Benchmark for SrCu4As2 (R-3m)

Volume: calculated: r2SCAN 16.83 Å³/atom; r2SCAN+SOC 16.83 Å³/atom; TM 16.34 Å³/atom; HSE12s 17.35 Å³/atom; PET-OMat-S (machine-learned potential) 17.15 Å³/atom; HSE06 17.21 Å³/atom; MACE-MPA-0 (machine-learned potential) 17.27 Å³/atom; LDA 15.79 Å³/atom; rev-vdW-DF2 16.95 Å³/atom; r2SCAN+rVV10 16.57 Å³/atom; PBE 17.28 Å³/atom; PBEsol 16.37 Å³/atom | experiment: 17.08 Å³/atom (diffraction)
Lattice constant c: calculated: PBE 23.73 Å; r2SCAN 23.61 Å | experiment: 23.452 Å (diffraction)
Lattice constant a: calculated: r2SCAN 4.159 Å; PBE 4.202 Å | experiment: 4.203 Å (diffraction)